DFT results

Calculations on Pt2In in P63/mmc (at 15 GPa) with PET-MAD-S 1.6 (machine-learned potential) yield a volume of 15.8 Å³ per atom.
Calculations on Pb7Bi3O2 in I4/mmm with PBEsol yield a volume of 27.5 Å³ per atom.
With PBEsol, we obtain for CdCuAgSiS4 in I-4 a volume of 20.0 Å³ per atom.
Calculations on MgCdZn4S6 in P3m1 with PBEsol yield a volume of 20.7 Å³ per atom.
Calculations on orthorhombic iron disilicide (-2% biaxial strain in the (010) plane) with HSE06 yield a volume of 11.7 Å³ per atom. In experiments on unstrained FeSi2 (Cmce), the volume is 12.54 Å³/atom (diffraction).
With AM05, we obtain for niobium monotelluride in P63/mmc a volume of 23.1 Å³ per atom.
With HSE06+D3(BJ), we obtain for C6H16Cu2N2O12 in P-1 (at 0.5 GPa) a volume of 9.0 Å³ per atom. Experiment gives C6H16Cu2N2O12 (P-1) at ambient pressure a volume of 9.22 Å³/atom (293 K, diffraction).
Calculations on Nb2ZrSiC4 in P3m1 with PBEsol yield a volume of 13.5 Å³ per atom.
With PBEsol, we obtain for Cu5Ti in F-43m a volume of 12.3 Å³ per atom.
Calculations on Sc3Se2S2 in C2/m with r2SCAN yield a volume of 22.3 Å³ per atom.
With HSE06, we obtain for Ga3Cr in I4/mmm (remark: not the ground state; doubtful) a volume of 16.2 Å³ per atom.
Calculations on Al4Ga4P5As3 in Pmm2 (at 8 GPa) with SevenNet-0 (machine-learned potential) yield a volume of 19.9 Å³ per atom.
With SOGGA, we obtain for MgTi2O4 in Fd-3m a volume of 10.6 Å³ per atom.
Calculations on Sr2Au3ZnGa4 in P-4m2 with HSE06 yield a volume of 21.4 Å³ per atom.
Calculations on Ba2ZrS2Te2 in I4/mmm (+3% uniaxial strain along [001]) with SevenNet-0 (machine-learned potential) yield a volume of 33.0 Å³ per atom.
Calculations on RaSb2O6 in P-31m (-1.5% biaxial strain in the (0001) plane) with HSE06 yield a volume of 16.1 Å³ per atom.
Calculations on Ga4Cu2VZr in P4mm (-3% uniaxial strain along [100]) with r2SCAN yield a volume of 15.0 Å³ per atom.
With rVV10, we obtain for PdNbTaS6 in Cm a volume of 20.0 Å³ per atom.
With r²SCAN+D3(BJ), we obtain for C12H10As2Te2 in P1 a volume of 13.6 Å³ per atom.
Calculations on SbGaO2S in P4mm with PBEsol yield a volume of 15.3 Å³ per atom.
Calculations on Ni4MoHf5 in P4/mmm with SevenNet-l3i5 (machine-learned potential) yield a volume of 16.6 Å³ per atom.
Calculations on InZnEu in Imm2 (-0.8% biaxial strain in the (001) plane) with r2SCAN yield a volume of 24.8 Å³ per atom.
Calculations on Pb3Al2La2Ge in P3m1 with HSE06 yield a volume of 28.4 Å³ per atom.
With LDA, we obtain for In2GaAl5N8 in Cm a volume of 11.5 Å³ per atom.
With rSCAN, we obtain for Y3SnC in Pm-3m a volume of 23.2 Å³ per atom.
With PET-MAD-S 1.6 (machine-learned potential), we obtain for AuHf2As4 in P-4m2 a volume of 19.4 Å³ per atom.
With r2SCAN, we obtain for A15 SnTa3 a volume of 18.5 Å³ per atom. Experiment gives it a volume of 18.36 Å³/atom (diffraction).
Calculations on Fe2S3N in Cc with PBEsol yield a volume of 11.4 Å³ per atom.
With MACE-MPA-0 (machine-learned potential), we obtain for Nb11Ta in Immm (+0.5% biaxial strain in the (010) plane) a volume of 18.3 Å³ per atom.
Calculations on CH3N3O2S in P-1 with r²SCAN+D3(BJ) yield a volume of 11.1 Å³ per atom. In the lab, it shows a volume of 11.45 Å³/atom (120 K, diffraction).
With PBEsol, we obtain for CuAg7 in R-3m a volume of 16.0 Å³ per atom.
Calculations on Pd2ZrSb in P63/mmc with MS-B86bl yield a volume of 18.5 Å³ per atom.